Simulation summary

According to PBE0@PBE, a (11-20) thin film of cesium magnesium trichloride (with a thickness of about 7 Å, orientation given in the ordered crystal's own axes) has a computed band gap of 6.74 eV.
Experiment gives BN (P-6m2) an optical gap of 6.04 eV (deep-UV cryogenic micro-photoluminescence of the exciton). According to HSE06@PBE, boron nitride [P-6m2, #187] has a computed band gap of 5.65 eV.
At the PBE level, a (10-10) thin film of zirconium mononitride (around 8 Å in thickness) shows a density of states within about 0.2 eV of the Fermi level of 0.387 states/eV per atom.
At the r2SCAN level, the (001) alpha-cesium perrhenate surface (d_slab = 7.3 Å) shows a mean distance to the nearest neighbour of 1.959 Å, a distance between the film's outermost nuclei of 5.533 Å and a shortest distance between two atoms of 1.737 Å.
According to PBEsol, the (0001) surface of Mn3Sn [P63/mmc] (8.5 Å film) has a computed band gap of 0.00 eV.
At the r2SCAN level, Na2Bi2SO3 [Imm2, #44] shows a hole mass (harmonic mean over directions) of 1.181 m_e.
At the LDA level, the (10-10) HfTiC2 surface [R-3m, #166] (d_slab = 5.5 Å) (remark: doubtful: it includes the strain energy of another functional's geometry) shows a surface energy of 4.47 J/m².
At the PBEsol level, the (11-20) PbCdSe2 surface [R-3m, #166] (d_slab = 6.2 Å) shows an electron affinity of 4.43 eV.
In the lab, Bi2S3 (Pnma) shows a density of 6.8081 g/cm³ (bismuthinite, stibnite type, 299 K, X-ray diffraction) and a = 11.322 Å (powder X-ray diffraction, on the paper's own axes). At the PBEsol level, bismuthinite (Bi2S3) [Pnma] shows a density of 7.038 g/cm³, a mean distance to the nearest neighbour of 2.678 Å, a lattice constant a of 11.19 Å, a lattice constant b of 3.966 Å, a lattice constant c of 10.94 Å and a mean distance from S to its 3 nearest neighbours of 2.784 Å.
At the PBEsol level, ZrHfSe4 [I-4m2, #119] shows a lattice constant a of 5.271 Å, a lattice constant c of 10.92 Å, a density of 6.409 g/cm³, a mean distance to the nearest neighbour of 2.631 Å and a shortest distance between two atoms of 2.625 Å.
At the optB86b-vdW level, a sheet of BiSbTe3 [R3m] (1 layer) shows an electron affinity of 4.38 eV.
According to PBE, an atomically thin sheet of WMoS3Se [Cm, #8] (3-layer) (remark: doubtful) has an ionization potential of 5.50 eV.
Measurements on bulk SiO2 (P42/mnm) find an optical gap of 8.75 eV (single crystal, 290 K, optical absorption threshold). According to HSE06@PBE, the (110) surface of orthorhombic tridymite (silicon dioxide) [C2221, #20] (d_slab = 4.4 Å) has a computed smallest direct gap of 7.307 eV.
Experimentally, GeO2 (P42/mnm) has a static permittivity of 14.5 (single crystal, in the basal plane, infrared reflectance). At the PBE level, hexagonal germania shows a static dielectric constant of 6.4.
At the PBEsol+D3 level, the (10-10) 2H-silicon carbide surface (10.7 Å slab, dangling bonds saturated with H) shows an electron affinity of 2.34 eV.
According to PBEsol, the (110) surface of rock-salt TiN [Fm-3m] (6.0 Å film) has a surface energy of 3.21 J/m².
According to PBEsol, the (001) barium hydride surface [Pnma, #62] (d_slab = 15.5 Å) has a surface energy of 0.51 J/m².
At the BLYP level, the (11-20) surface of In2PAs [P3m1] (8.4 Å film) shows an ionization potential of 4.98 eV.
At the PBEsol level, the (0001) surface of β-Ge3N4 [P63/m] (4.6 Å film) shows an ionization potential of 6.14 eV.
At the r2SCAN+rVV10 level, the (001) surface of FeSiO3 [C2/c] (7.5 Å film) (remark: doubtful: it includes the strain energy of another functional's geometry) shows a surface energy of 1.63 J/m².
At the PBE level, Sr2SnBiP2 [P4mm, #99] (remark: without LO-TO splitting) shows a highest zone-center phonon frequency of 326 cm⁻¹.
According to MACE-MPA-0 (machine-learned potential), natrotantite (Na2Ta4O11) has a formation energy of -2.91 eV per atom.
At the LDA level, a neutral tungsten vacancy in 2H-tungsten diselenide (24-site supercell, μ_W at the W-rich limit) (remark: doubtful: it includes the strain energy of another functional's geometry) shows a formation energy of 4.91 eV.
According to PBE, Ge5Si7 [P3m1, #156] has a computed widest gap near the Fermi level of 0.371 eV and a computed gap between filled and empty levels of 0.371 eV.